InAl3SbAs3 in Pm / PET-MAD-S 1.6 (machine-learned potential) / average volume per atom: 25.8 Å³/atom
SnCuY in #186 / SevenNet-l3i5 (machine-learned potential) / average volume per atom: 21.8 Å³/atom
InCoFeV in #216 / r²SCAN (remark: not the ground state; doubtful) / average volume per atom: 13.9 Å³/atom
ordered W0.5Mo0.5Ru2Rh in #38 / PET-OMAD-S (machine-learned potential) / average volume per atom: 13.8 Å³/atom
In2SnPb in I-4m2, +2% uniaxial strain along [010] / LDA / average volume per atom: 26.3 Å³/atom
TlMgKF4 in #107 / mBEEF / average volume per atom: 16.0 Å³/atom
VNb2C2 in Immm / HSEsol+SOC / average volume per atom: 11.7 Å³/atom
Cu4NiIr in #123 / optPBE-vdW / average volume per atom: 12.5 Å³/atom
La4O in #221 / MACE-MPA-0 (machine-learned potential) / average volume per atom: 28.3 Å³/atom
BiFrBr6 in #148 / r2SCAN+SOC / average volume per atom: 37.5 Å³/atom
SnGa3AlAs2Se in #8 / r²SCAN / average volume per atom: 24.8 Å³/atom
SnCdAg2S2Se2 in #42 / r2SCAN-L / average volume per atom: 26.6 Å³/atom
Mg2BiSbO6 in R-3 / r²SCAN / average volume per atom: 12.6 Å³/atom
MnGe4 in #229 / LDA / average volume per atom: 17.2 Å³/atom
Zr2RuGe in P21/m / GGA-PBEsol / average volume per atom: 18.4 Å³/atom
ZrLi4S4 in #121 / GGA-PBEsol / average volume per atom: 21.5 Å³/atom
ordered Mo0.5W0.5GeSi in #65 / WC / average volume per atom: 14.2 Å³/atom
TeAsF in P3m1 / PET-MAD-S 1.6+D3(BJ) (machine-learned potential) (remark: doubtful: it relaxed to a cell whose proportions differ from the given one's by over 8%) / average volume per atom: 20.4 Å³/atom
Hf3Ti5In2 in C2 / GGA-PBEsol / average volume per atom: 19.1 Å³/atom
Ca4SbTe2Cl in #139 / PET-MAD-S 1.6 (machine-learned potential) / average volume per atom: 31.4 Å³/atom
BaCaNi2Ru2Ge4 in C222 / HSE / average volume per atom: 18.6 Å³/atom
CuRhTi in #15, +4.5% biaxial strain in the (010) plane / MACE-MPA-0 (machine-learned potential) / average volume per atom: 15.0 Å³/atom
delafossite AlAgO2 in #166, at 12 GPa / r2SCAN+rVV10 / average volume per atom: 10.3 Å³/atom; vs lab value: AlAgO2 (P63/mmc) at ambient pressure: volume = 11.09 Å³/atom (diffraction)
In4BP5 in R3m / PET-OMat-S (machine-learned potential) / average volume per atom: 23.5 Å³/atom
BAl2PAs2 in #71 / HSE / average volume per atom: 15.8 Å³/atom
ordered HgS0.25Se0.25Te0.5 in #111 / Stillinger-Weber (force field) / average volume per atom: 30.0 Å³/atom
Al2PtRu3Ti2 in #119 / AM05 / average volume per atom: 13.7 Å³/atom
Sr4SbTe2Cl in I4/mmm / SevenNet-0+D3(BJ) (machine-learned potential) / average volume per atom: 35.4 Å³/atom
Ga3PAs2 in #119 / HSE / average volume per atom: 22.1 Å³/atom
Ga2Al3P2Sb3 in R3m, at 1.5 GPa / r2SCAN-L / average volume per atom: 24.8 Å³/atom
BeZnTe2 in P3m1, -0.75% biaxial strain in the (0001) plane / PET-OMat-S (machine-learned potential) / average volume per atom: 25.8 Å³/atom
Al2GaN3 in #129, +1.2% biaxial strain in the (110) plane / r²SCAN / average volume per atom: 8.8 Å³/atom